Simulation summary

With r²SCAN+rVV10, we obtain for orthorhombic BaVO2S in #25 (ferromagnetic configuration) a computed band gap of 0.00 eV. With optB88-vdW, we obtain for trigonal InGa2SbAs2 in #156 a computed band gap of 0.00 eV. Calculations on orthorhombic InAlPSb in #25 (-0.75% (010) biaxial strain) with PBE+D3(BJ) yield a computed band gap of 0.23 eV. With DFT (PBEsol), we obtain for trigonal HfTi2O6 in #164 a computed band gap of 1.49 eV. With AM05, we obtain for tetragonal SnGeTe2 in #123 (+3% (001) biaxial strain) a computed band gap of 0.00 eV. In experiments on unstrained MgO (magnesia, Fm-3m), the band gap is 7.8 eV. With HSE06@PBE, we obtain for wurtzite magnesium oxide in #186 (+2% (10-10) biaxial strain, out-of-plane dimension fixed) a computed band gap of 4.80 eV. Calculations on orthorhombic BeZnSeTe in #25 (+3.6% (100) biaxial strain) with SCAN yield a computed band gap of 1.34 eV. In experiments on CuGaS1.5Se0.5 (alloy, I-42d), the optical gap is 2.14 eV (absorption). Calculations on monoclinic Cu2Ga2S3Se in #5 with DFT (PBE) yield a computed band gap of 0.59 eV. Calculations on cubic sodium selenoantimonate in #217 (+2.4% (001) biaxial strain) with HSE06 hybrid DFT yield a computed band gap of 1.90 eV. With rev-vdW-DF2, we obtain for hexagonal MnCuP in #189 a computed band gap of 0.00 eV. Calculations on hexagonal MnAu3B2C2 in #187 with MS2 yield a computed band gap of 0.00 eV. With DFT (PBE), we obtain for trigonal Cu2InScO4 in #164 (-0.75% (11-20) biaxial strain) a computed band gap of 0.67 eV. With HSE06 hybrid DFT, we obtain for cubic chromium disulfide in #227 (initial space group Fd-3m) a computed band gap of 0.00 eV. With DFT (PBE), we obtain for trigonal Zn2SSe in #156 (-1.5% (0001) biaxial strain) a computed band gap of 1.70 eV. Calculations on monoclinic PdNi3Si4 in #6 (uniaxial strain ε = -2% along [001]) with DFT (PBE) yield a computed band gap of 0.00 eV. Experiment gives Sn (α, Fd-3m) a band gap of 0.0 eV (300 K). With LAK, we obtain for hexagonal close-packed tin a computed band gap of 0.00 eV. When In2S3 (γ, P-3m1) is measured, the optical gap is 1.44 eV (300 K, Sb-doped, absorption). Calculations on gamma-In2S3 in P-3m1 (+1% biaxial strain in the (0001) plane) with GW (G₀W₀@LDA) yield a computed band gap of 1.18 eV. With B3LYP, we obtain for Ge3Sn in P-3m1 (remark: doubtful: the step to a band edge, which was taken from another method's bands, may not hold here) a computed band gap of 0.35 eV. With HSEsol, we obtain for a 2D slab of boron nitride a computed band gap of 5.77 eV. With HSE06@PBE, we obtain for AlBN2 in P-6m2 (at 2 GPa) a computed band gap of 3.54 eV. Calculations on NaAuRe2O8 in I-4 with PBEsol+U yield a computed band gap of 1.18 eV. Calculations on monoclinic Ga8Te3Se3S2 in #8 (uniaxial strain ε = +1.5% along [010]) with HSE06@PBE yield a computed band gap of 1.14 eV. Measurements on Si3N4 (P31c) find an optical gap of 5.6 eV (powder, diffuse reflectance edge). Calculations on α-Si3N4 in P31c with HSEsol yield a computed band gap of 6.00 eV. Calculations on P-gold(I) bromide with PBE0@PBE yield a computed band gap of 3.16 eV.